Ag3O in P-31m, no. 162 was studied in r²SCAN, where its calculated band gap equals 0.0 eV.
The (101) surface of Fe8Ir in I4/mmm was studied in r²SCAN, where its surface energy equals 2.6 J/m².
Within r2SCAN with independent particles and HSE06's gap, at long wavelengths, LuZn3As3 in P63/mmc, no. 194 (gap: HSE06, wavelength: 589, thickness: 500) is found to have a long-wave refractive index by independent particles of 3.49 and a long-wave birefringence by independent particles of 0.010.
Within r²SCAN, Er2Mg2Rh in I4/mmm, no. 139 is found to have a resistivity at 300 K of a square wire 8 nm wide in r2SCAN, with any correction for spin-orbit coupling of 22.0 μΩ cm, a Drude lifetime of the electrons at 300 K in r2SCAN, with any correction for spin-orbit coupling of 13.0 fs, a phonon-limited resistivity at 77 K by Ziman's formula of 3.19 μΩ cm, a plasma energy in r2SCAN, with any correction for spin-orbit coupling of 4.74 eV, a rise of the phonon-limited resistivity with temperature at 300 K in r2SCAN, with any correction for spin-orbit coupling of 0.351 % per K and a ratio of the highest to the lowest resistivity by direction in r2SCAN, with any correction for spin-orbit coupling of 1.55.
Ti3Sn2O10 in P1 was studied in r²SCAN, where its net magnetic moment equals 0.0 μB per atom.
Within HSE, Y2(CN2)3 in R-3c, no. 167 is found to have a formation energy of -0.8 eV per atom.
Within HSE, Rb3TbI6 in C2, no. 5 (remark: 4f levels left out) is found to have a calculated band gap of 4.6 eV.
Within at 0 K, r2SCAN, AlGe3C3N in Pm is found to have a largest clamped Pockels coefficient r of 0.50 pm/V, a largest clamped n³r over the permittivity along the field of 0.85 pm/V and a clamped n³r in the best direction of 8.6 pm/V.
Within GGA-PBEsol, BaOsSi in P4/nmm, no. 129 is found to have a formation energy of -0.4 eV per atom.
Within HSE06 with spin-orbit coupling where it matters, averaged at 300 K, over all directions, Ca3N2 in P-3m1, no. 164 is found to have a mean hole mass in HSE06 of 2.70 mₑ.
Ca4MnS5 in I-4, no. 82 was studied in r2SCAN+rVV10 (remark: the magnetic order is undecided), where its largest atomic moment equals 4.22 μB, its magnetisation equals 0.20 T and its lead of parallel spins over the best other order equals 0.0 meV per magnetic atom.
Within r2SCAN+rVV10, Sc2Te in Pnma is found to have a ratio of the second-greatest to the greatest of the three principal plasma energies of 0.53 and a share of sunlight that a flat surface absorbs of 54 %.
Hf3Al4C6 in R-3m was studied in r²SCAN, where its volume equals 12 Å³ per atom.
SrLaMnNbO6 in Pc was studied in Boltzmann equation in r2SCAN+U (remark: without scattering by spins), where its ratio of the best direction's lattice thermal conductivity to the worst's at 300 K by the Boltzmann equation in r2SCAN+U equals 1.30, its lattice thermal conductivity in its worst direction at 300 K by the Boltzmann equation in r2SCAN+U equals 2.33 W/(m K) and its mean lattice thermal conductivity in r2SCAN+U at 300 K equals 2.72 W/(m K).
Within r²SCAN, Ag2GeS3 in Cc, no. 9 is found to have a volume of 22 Å³ per atom. In experiments on Ag2GeS3 (Cmc21), the volume is 22.06 Å³/atom (diffraction).
Within Boltzmann equation in r2SCAN+U, with Sn's mass set to 47.9, LiNiSnO4 in Imma, no. 74 (temperature: 300, mass of: Sn, mass: 47.9) (remark: without scattering by spins) is found to have a lattice thermal conductivity along b at 300 K by the Boltzmann equation in r2SCAN+U, with one element's mass changed of 8.46 W/(m K) and a lattice thermal conductivity along c at 300 K by the Boltzmann equation in r2SCAN+U, with one element's mass changed of 8.45 W/(m K).